| compound | symmetry | case | observed | method | average volume per atom [A^3/atom] |
|---|---|---|---|---|---|
| V2Sn3S3Se7 | P3m1, trigonal | - | - | rev-vdW-DF2 | 22.8 |
| PbMoSe3Te | Pm, monoclinic | - | - | LDA | 24.5 |
| Ni2Co7 | Immm, orthorhombic | - | - | EAM (force field) | 11.1 |
| ScRu2GeSi | I4mm, tetragonal | - | - | SevenNet-0 (machine-learned potential) | 16.7 |
| PdNb2Se6 | C2/m, monoclinic | +1.5% isotropic strain within the (100) plane | - | rev-vdW-DF2 | 21.9 |
| NO2 | P-1 | at 1.5 GPa | NO2 (P21/c) at ambient pressure: volume 13.54 Å³/atom (228 K, diffraction) | r2SCAN+D3(BJ) | 11.6 |
| L12 CoNi3 | Pm-3m, cubic | - | - | r²SCAN | 10.7 |
| TiTaNi2Al4 | Pmm2, orthorhombic | - | - | r²SCAN | 14.3 |
| MgVRh4Ga2 | P4/mmm, tetragonal | - | - | LDA | 13.3 |
| AlTa2W8 | C2/m | - | - | PBEsol | 15.9 |
| chalcopyrite AgGaS2 | - | - | volume 21.15 Å³/atom (diffraction) | r²SCAN | 21.5 |
| Co3Pd4Ni | Pmm2 | -0.5% uniaxial strain along [010] | - | EAM (force field) | 13.1 |
| CoGa2 | P4/mmm, tetragonal | - | - | vdW-DF3-opt2 | 14.7 |
| TiHf2S2Se4 | P3m1 | at 0.5 GPa | - | LDA | 20.9 |
| TaP | I41md | -3% biaxial strain in the (100) plane | - | vdW-DF-cx | 15.1 |
| Bi2PS2 | C2/m, monoclinic | - | - | r²SCAN | 25.5 |